Formula & Symmetry & System & measured & Method & Remark & Result \\
\hline
Ba₂BiTaO₆ & C2/m, no. 12 & +2% uniaxial strain along [100] & Ba2BiTaO6 (R-3): band gap = 3.2 eV (film, 40 nm, optical absorption) & rev-vdW-DF2 & - & calculated band gap 2.65 eV \\
MgGa2SSe3 & P1 & - & - & r²SCAN & - & calculated smallest direct gap 2.618 eV \\
bcc metallic silver & - & +3.6% uniaxial strain along [001], other dimensions held & unstrained Ag (phase not stated): band gap = 0 eV (a metal, no gap) & HSE12s & - & calculated band gap 0.00 eV \\
V2Ni12Si7 & P-3 & - & - & HSEsol & - & density of states within about 0.4 eV of the Fermi level 0.253 states/eV per atom; spin polarisation near the Fermi level -37.57 %; largest spin moment on one atom 2.363 μB \\
ZrW₂C₃ & Immm, no. 71 & on the lattice of ZrTa2C3 & - & r²SCAN & - & density of states within about 0.2 eV of the Fermi level 0.427 states/eV per atom \\
Ta₅Si₂C₇ & R3m, no. 160 & - & - & PET-OMAD-S (machine-learned potential) & doubtful: it includes the strain energy of another functional's geometry & formation energy 0.63 eV/atom \\
Pb3Zn2STe4 & R3m & at 3 GPa & - & optPBE-vdW & - & volume 28.0 Å³/atom \\
YFe2Sn2 & I4/mmm & on the lattice of YPd2Sn2 & - & v2-sregTM & - & density of states within about 0.2 eV of the Fermi level 0.861 states/eV per atom; spin polarisation near the Fermi level -56.54 %; largest spin moment on one atom 2.631 μB \\
YIrGe2 & Cmcm & at 6 GPa & - & PBEsol & - & density of states within about 0.2 eV of the Fermi level 0.400 states/eV per atom \\
Cu3AsS2Se2 & Fmm2 & +1.6% biaxial strain in the (100) plane & - & vdW-DF3-opt1 & - & density of states within about 0.2 eV of the Fermi level 0.272 states/eV per atom \\
Mo2RuTe4 & P-1 & - & - & HSE06 & - & lattice constant a 7.055 Å; lattice constant b 7.063 Å; lattice constant c 7.200 Å; density 7.493 g/cm³; mean distance to the nearest neighbour 2.645 Å \\
ZnGeP₂ (zinc germanium diphosphide) & Fdd2, no. 43 & - & ZnGeP2 (chalcopyrite, I-42d): refractive index = 3.1 (mid-infrared) & PBEsol & - & onset of strong absorption (10 per μm) 1.957 eV; reflectance at 589 nm 44.58 %; refractive index at 589 nm 4.803; refractive index at 193 nm 1.365; extinction coefficient at 193 nm 2.626 \\
Cs3RbIr2Cl2Br10 & Pmm2 & at 4 GPa & - & HSE06 & doubtful: the run may have ended in a false, metastable or unconverged electronic or spin state & calculated band gap 0.00 eV \\
Cs₂H₂SSe & P1̄, no. 2 & at 1.5 GPa & - & r²SCAN & - & mean electron effective mass 0.47 m_e \\
AgBiF₄ & Pmn2₁, no. 31 & - & - & AM05 & - & mean electron effective mass 0.59 m_e \\
ordered Nb₃Al₀.₅Ga₀.₅C & Amm2, no. 38 & +3% biaxial strain in the (010) plane & - & r²SCAN & - & lattice constant a 8.721 Å; lattice constant b 3.164 Å; lattice constant c 11.13 Å; density 7.330 g/cm³; mean distance to the nearest neighbour 2.307 Å; shortest distance from Nb to its first shell of neighbours 2.189 Å \\
Pt₅CuAl₄ & P4/mmm, no. 123 & - & - & PBEsol & - & lowest optical phonon at the zone centre (negative if imaginary) 50.08 cm⁻¹ \\
La₃NbO₇ & Cmcm, no. 63 & - & - & HSE06 & - & longest distance from Nb to its first shell of neighbours 1.996 Å \\
gray As & R-3m & - & highest zone-centre phonon = 257 cm⁻¹ (A1g mode, crystalline As, Raman spectroscopy) & rev-vdW-DF2 & without LO-TO splitting & highest zone-center phonon frequency 238 cm-1 \\
Ru₃Cd₇ & Im3̄m, no. 229 & - & - & r²SCAN & - & density of states within about 0.4 eV of the Fermi level 0.625 states/eV per atom \\
K₄IrS₄ & C2/m, no. 12 & - & - & HSE06 & not the ground state & formation energy -0.83 eV/atom \\
defect chalcopyrite mercury gallium sulfide & - & - & volume = 22.21 Å³/atom (diffraction) & MACE-MPA-0 (machine-learned potential) & - & volume 23.9 Å³/atom \\
Mn₂FePb₃ & Cmmm, no. 65 & - & - & HSE06 & - & net magnetic moment 1.80 μB/atom \\
CrCo2Te4 & C2/m & - & - & PET-OMat-S (machine-learned potential) & - & volume 21.2 Å³/atom \\